Calculated properties

HSE06 run on Bi1 Sb1 Se1 Te2 (space group P2/m), free-standing 2D crystal, thickness 1 layer finished: computed band gap = 1.11 eV
HSE06@PBE run on chalcopyrite In0.5Ga0.5P finished: computed band gap = 1.96 eV [experimental value: In0.5Ga0.5P (alloy, F-43m): band gap 1.9 eV (298 K, direct, random alloy (disordered Ga/In))]
HSE06 run on TiBr4 (titanium(IV) bromide) (space group P2/c) finished: computed band gap = 2.77 eV
PBE+D3(BJ) run on Al4 F3 N3 (space group C2) finished: computed band gap = 3.03 eV
PBE run on MnFeNi2 (space group I-4m2), (100) surface, 7.0 Å film (remark: not the ground state) finished: computed band gap = 0.00 eV
HSE06+D3(BJ) run on ordered YSc0.5Ga0.5N2 (space group R3m) finished: computed band gap = 1.53 eV
LDA run on W2Te3S (space group Cm), sheet, 2 layers finished: computed band gap = 1.02 eV
r²SCAN run on CdPdO2 (space group Pmna), (110) surface, 5.3 Å film finished: computed band gap = 0.95 eV
rev-vdW-DF2 run on In2TeSe (space group R3m) (remark: doubtful: the gap is so narrow that the bands may be crossed or inverted) finished: computed band gap = 0.04 eV
r²SCAN run on monoclinic KO3Cl (space group P21/m), (0 1 0) face, 14.0 Å slab finished: computed band gap = 5.66 eV [experimental value: bulk KO3Cl (P21/m): band gap 8.0 eV (reflection and photoemission yield spectra)]
HSE06 run on α-V2O5 (space group Pmmn), (010) surface, 11.5 Å film finished: computed band gap = 2.58 eV [experimental value: bulk V2O5 (orthorhombic Pmmn): optical gap 2.11 eV (powder, 300 K, UV-vis diffuse reflectance)]
r²SCAN+rVV10 run on Li1 Nb1 O6 Sc2 (space group Pm) finished: computed band gap = 4.20 eV
HSE06@PBE run on zinc-blende cadmium(II) sulfide (space group F-43m) finished: computed band gap = 2.10 eV [experimental value: band gap 2.42 eV (sphalerite, 298 K)]
r²SCAN run on Re2C (space group P63/mmc) finished: computed band gap = 0.00 eV
rev-vdW-DF2 run on ordered Hf0.75Zr0.25Se2 (space group C2/m) finished: computed band gap = 0.35 eV
LDA run on w-boron nitride, (11-20) face, 3.8 Å slab finished: computed band gap = 2.07 eV [experimental value: bulk BN (phase not stated): band gap 6.0 eV (indirect)]
HSE06@PBE run on wurtzite boron monophosphide (space group P63mc), (11-20) face, 4.8 Å slab finished: computed band gap = 0.97 eV [experimental value: bulk BP (zinc blende, F-43m): band gap 2.0 eV]
HSE06@PBE run on ordered Mg0.5Cd0.5Te (space group I-42d) finished: computed band gap = 2.34 eV
HSE06@PBE run on t-hafnium dioxide, (1 0 0) face, 5.3 Å slab finished: computed band gap = 4.20 eV [experimental value: bulk HfO2 (phase not stated): band gap 5.8 eV]
GLLB-SC run on monoclinic gallia, (1 0 0) face, 17.9 Å slab finished: computed band gap = 4.57 eV [experimental value: bulk Ga2O3 (β, C2/m): optical gap 4.7 eV (single crystal, (100) face, UV transmission)]
PBEsol run on MnCoAs (space group P4/nmm), (100) surface, 3.6 Å film finished: computed band gap = 0.00 eV
PBE0@PBE run on ordered Si0.5Ge0.5 (space group Ama2), (1 0 0) face, hydrogen-terminated film, 7.8 Å thick finished: computed band gap = 2.42 eV [experimental value: Si0.5Ge0.5 (alloy, amorphous): optical gap 1.43 eV (film, hydrogenated a-Si,Ge:H, about 50 at.% Ge, magnetron sputtered, Tauc plot)]
revPBE+D3(BJ) run on zinc-blende CdTe (space group F-43m), (110) surface, 7.0 Å film finished: computed band gap = 1.55 eV [experimental value: bulk CdTe (F-43m): band gap 1.56 eV (0 K)]
LDA run on C2 Cr1 Ti1 (space group R-3m), (11-20) face, 4.4 Å slab (remark: doubtful) finished: computed band gap = 0.00 eV
PBEsol run on Al1 In2 P3 (space group P-3m1), (10-10) face, 13.0 Å slab finished: computed band gap = 0.00 eV
HSE06 run on Cd2 S2 Se1 Zn1 (space group Imm2), (1 0 0) face, 4.1 Å slab finished: computed band gap = 3.21 eV
HSE06@PBE run on PbZnS2 (space group Cm), (010) surface, 7.5 Å film (remark: doubtful: the cells may differ in a second way, such as a distortion that only some of them made, so their differences needn't come from the stated change) finished: computed band gap = 2.84 eV
rev-vdW-DF2 run on Ag1 Bi1 Cl1 P1 (space group R3m) finished: computed band gap = 0.54 eV
r²SCAN run on GaP (gallium(III) phosphide) finished: computed band gap = 1.84 eV [experimental value: band gap 2.26 eV (300 K)]
r²SCAN run on ordered In0.75Ga0.25As0.5Sb0.5 (space group Cm) finished: computed band gap = 0.00 eV
PBE run on D023 HfAl3 (space group I4/mmm), (100) surface, 3.9 Å film finished: computed band gap = 0.00 eV [experimental value: bulk HfAl3 (I4/mmm): band gap 0 eV (metallic, no gap)]
HSE06+D3(BJ) run on cubic dimagnesium germanide finished: computed band gap = 0.55 eV [experimental value: band gap 0.57 eV (CaF2 type, indirect, optical)]